Simulation summary

| crystal | space group | case | theory | remark | result | experimental value |
|---|---|---|---|---|---|---|
| yttrium copper fluoride (YCuF6) | R-3 | - | r2SCAN | - | length of lattice vector a 5.131 Å; c-axis length 14.23 Å; density 4.091 g cm⁻³; average nearest-neighbor distance ⟨dNN⟩ 1.923 Å | - |
| TaNbAgCo3 intermetallic | R3m | - | r2SCAN | - | length of lattice vector a 4.858 Å | - |
| ZrPdAg intermetallic | I4mm | - | r2SCAN | - | length of lattice vector a 3.508 Å; c-axis length 8.767 Å; density 9.404 g cm⁻³; average nearest-neighbor distance ⟨dNN⟩ 2.831 Å | - |
| Y4Sb3S | Pmm2 | - | r2SCAN | - | length of lattice vector a 4.262 Å; unit cell dimension b 7.292 Å; c-axis length 7.382 Å; density 5.450 g cm⁻³; average nearest-neighbor distance ⟨dNN⟩ 3.030 Å; minimum first-shell distance around Y 2.993 Å | - |
| Hg3Zn3Se4Te2 | P3m1 | ε_[0001] = -4.5%, uniaxial | r2SCAN | - | length of lattice vector a 4.355 Å; c-axis length 20.10 Å; density 6.885 g cm⁻³; average nearest-neighbor distance ⟨dNN⟩ 2.527 Å; minimum first-shell distance around Te 2.630 Å; longest Te bond length in the first coordination shell 2.775 Å | - |
| Ag4SiGeS6 | Cm | at 6 gigapascals | r2SCAN | - | length of lattice vector a 7.105 Å; unit cell dimension b 10.94 Å; c-axis length 6.049 Å; density 5.126 g cm⁻³; average nearest-neighbor distance ⟨dNN⟩ 2.219 Å; minimum first-shell distance around Ag 2.408 Å | - |
| CTe2 | Pbcn | at 1 GPa | HSE06+D3 | - | length of lattice vector a 6.300 Å; unit cell dimension b 8.129 Å; c-axis length 7.583 Å; density 4.570 g cm⁻³; average nearest-neighbor distance ⟨dNN⟩ 1.895 Å; minimum first-shell distance around C 1.895 Å | - |
| MnCoZn2 intermetallic | I4/mmm | - | PBEsol | - | length of lattice vector a 3.637 Å; c-axis length 7.406 Å; density 8.292 g cm⁻³; average nearest-neighbor distance ⟨dNN⟩ 2.572 Å; minimum first-shell distance around Mn 2.572 Å; longest Mn bond length in the first coordination shell 2.595 Å | - |
| KAuC2N2 | R-3m | - | HSE06 | doubtful: two programs disagree under PBEsol | length of lattice vector a 4.331 Å; c-axis length 27.52 Å; avg. NN distance at the Au site (2 neighbors) 1.976 Å | - |
| C10H14O4Pt | P-1 | at 4 gigapascals | HSE06+D3 | - | length of lattice vector a 5.244 Å; unit cell dimension b 6.772 Å; c-axis length 7.563 Å; density 2.889 g cm⁻³; average nearest-neighbor distance ⟨dNN⟩ 1.168 Å; minimum first-shell distance around Pt 1.971 Å | C10H14O4Pt (P-1): a = 5.724, b = 7.075, c = 7.942 Å (single crystal, 200 K, single-crystal X-ray diffraction, on the paper's own axes) |
| CH3N3O2S | P-1 | - | HSE06+D3 | - | length of lattice vector a 5.680 Å; unit cell dimension b 5.938 Å; c-axis length 7.621 Å; density 1.762 g cm⁻³; average nearest-neighbor distance ⟨dNN⟩ 1.210 Å | a = 5.624, b = 5.95, c = 7.633 Å (single crystal, 120 K, single-crystal X-ray diffraction, on the paper's own axes) |
| Fr2AsOF5 | I4mm | at 4.5 gigapascals | HSE06 | - | length of lattice vector a 6.070 Å; c-axis length 9.224 Å; density 6.174 g cm⁻³; average nearest-neighbor distance ⟨dNN⟩ 2.047 Å; longest As bond length in the first coordination shell 1.799 Å; ΔV/V -16.73 % | - |
| copper tantalum oxide (CuTa2O6) | P42/mnm | - | r2SCAN | - | length of lattice vector a 4.774 Å; c-axis length 9.037 Å; density 8.409 g cm⁻³; average nearest-neighbor distance ⟨dNN⟩ 1.989 Å | - |
| C3H6N6O5 | P21/c | at 3 gigapascals | r²SCAN+D3(BJ) | - | length of lattice vector a 9.753 Å; unit cell dimension b 7.258 Å; c-axis length 9.878 Å; density 2.019 g cm⁻³; average nearest-neighbor distance ⟨dNN⟩ 1.177 Å; minimum first-shell distance around N 1.009 Å | C3H6N6O5 (P21/c): a = 10.165, b = 7.812, c = 9.959 Å (173 K, X-ray diffraction, on the paper's own axes) |
| TlGaSeTe | P-6m2 | biaxially strained by -4.5% in the (0001) plane | r²SCAN+D3(BJ) | - | length of lattice vector a 3.886 Å; c-axis length 18.06 Å; density 6.757 g cm⁻³; average nearest-neighbor distance ⟨dNN⟩ 2.700 Å; minimum first-shell distance around Ga 2.435 Å; longest Ga bond length in the first coordination shell 2.498 Å | - |
| CrRu2Rh6 intermetallic | C2/m | biaxially strained by +2.4% in the (001) plane | r2SCAN | - | length of lattice vector a 14.26 Å; unit cell dimension b 2.747 Å; c-axis length 6.580 Å; density 11.58 g cm⁻³; average nearest-neighbor distance ⟨dNN⟩ 2.602 Å; minimum first-shell distance around Rh 2.578 Å | - |